Computed values

formula; symmetry; case; functional; remark; result; experiment
BaFe2B2O7; R32; -; r2SCAN+rVV10; not the ground state; largest spin moment on one atom 3.848 μB; -
Mo2VSe5Te; -; Al-for-Mo substitution (next to 4 Se and 2 Te) in a sheet, 1 in 6; DFT (PBEsol); -; largest spin moment on one atom 0.000 μB; -
melilite-type Ca2CoSi2O7; -; -; Hartree-Fock; -; largest spin moment on one atom 2.798 μB; ordered moment = 3.1 μB (melilite (averaged tetragonal structure), single crystal, for Co, 2 K, single-crystal neutron diffraction)
Tl3FeCl5; Fmmm; -; DFT (r2SCAN); -; largest spin moment on one atom 3.487 μB; -
PrAsTe; Pnma; -; hybrid DFT (HSE06); -; largest spin moment on one atom 1.999 μB; -
InCrO2; R-3m; -; DFT-LDA; doubtful: the moment doesn't fit the electron count, so bands are partly filled on this k-mesh; largest spin moment on one atom 2.979 μB; -
Cs2NaFeCl6; I4/mmm; -; mTASK; -; largest spin moment on one atom 4.202 μB; Cs2NaFeCl6 (Fm-3m): ordered moment = 3.4 μB (for Fe, 1.5 K, neutron powder diffraction)
Ba3Ti2MnO9; P-3m1; neutral vacancy on the Ba sublattice (site 1 of 2), 45-atom cell; DFT (PBEsol); -; largest spin moment on one atom 2.131 μB; -
wurtzite BeO; P6_3mc; Rh-for-Be substitution, 1 in 18; DFT (r2SCAN); doubtful: two programs disagree under PBEsol; largest spin moment on one atom 2.109 μB; -
PdFeCl4; I-4; -; r2SCAN+rVV10; -; largest spin moment on one atom 3.631 μB; -
Ba3CaSr2Fe2O12; P-4; -; vdW-DF; -; largest spin moment on one atom 2.327 μB; -
BaCu3O4; Cmmm; -; LDA+U; doubtful; largest spin moment on one atom 0.024 μB; -
La6Ni2In2SbS13; P3; -; B1WC; not the ground state; largest spin moment on one atom 1.401 μB; -
MgMnBi2S4Br2; C2/m; -; PBEsol+U; not the ground state; largest spin moment on one atom 4.579 μB; -
CoCrO4; Cmcm; (110) slab, 8.9 Å film; DFT (r2SCAN); -; largest spin moment on one atom 2.650 μB; -
Ca2IrNiO6; C2/m; -; r2SCAN+rVV10; -; largest spin moment on one atom 1.774 μB; -
corundum-type Ga2O3; -; Re-for-Ga substitution, 1 in 16; rMS-RPBEl; doubtful: differences from other cells or methods may come from unequal k-meshes, smearings or other settings; largest spin moment on one atom 1.798 μB; -
MgCoCuO3; Pmn2_1; -; hybrid DFT (HSE06); -; largest spin moment on one atom 2.638 μB; -
AgSnMnTe3; -; (001) film, about 9 Å thick (on the ordered crystal's own axes), with S for the outermost Te; WC; -; largest spin moment on one atom 3.795 μB; -
Mg2TaN3; C2/m; Mo-for-Ta substitution, 1 in 6; TM; doubtful: differences from other cells or methods may come from unequal k-meshes, smearings or other settings; largest spin moment on one atom 0.643 μB; -
Ni8Sb; I4/mmm; (001) surface, 5.4 Å film; MVS; -; largest spin moment on one atom 0.669 μB; -
TiVO4; Imm2; (010) surface, 5.6 Å film; PBEsol+SOC; -; "largest spin moment on one atom 0.849 μB; largest orbital moment on one atom, in size 0.025 μB"; -
Zr2FeIn; P4/mmm; (110) slab, 6.7 Å film; DFT (PBEsol); doubtful; largest spin moment on one atom 0.445 μB; -
cubic CaSiO3 perovskite; Pm-3m; Co substituting for Ca, 12.5% Co; r2SCAN+rVV10; doubtful: the cell's symmetry or starting geometry may have kept it from a lower structure; largest spin moment on one atom 2.740 μB; -
Hf3V2S10; C2/m; sheet, 1 layer; HSE06+D3(BJ); -; largest spin moment on one atom 1.090 μB; -
Sr8AuAs5; I-4; neutral antisite Au on the As sublattice (site 1 of 2), 28-atom cell; DFT (r2SCAN); -; largest spin moment on one atom 0.132 μB; -
LaFeF6; Fm-3m; (001) slab, 4.3 Å film; DFT (r2SCAN); -; largest spin moment on one atom 4.047 μB; -
high-pressure clinoenstatite (MgSiO3); C2/c; Nb substituting for Si, 1 in 8; DFT (PBEsol); doubtful: two programs disagree under PBEsol; largest spin moment on one atom 0.415 μB; -
α-As2Te3; C2/m; Cr substituting for Te (site 3 of 3), 1 in 18; RS-DDH; -; largest spin moment on one atom 3.488 μB; -
Fe3Se4; R-3; -; hybrid DFT (HSE06); -; largest spin moment on one atom 2.796 μB; Fe3Se4 (monoclinic Cr3S4 type, C2/m): ordered moment = 2.89 μB (powder, for Fe, 4.2 K, neutron diffraction)
NpSeO5; P2_1/m; sheet, 1 layer; PBEsol+U+D4; -; largest spin moment on one atom 0.816 μB; -
BaRuV2O8; P-3m1; (10-10) surface, 4.8 Å film; HISS; -; largest spin moment on one atom 0.671 μB; -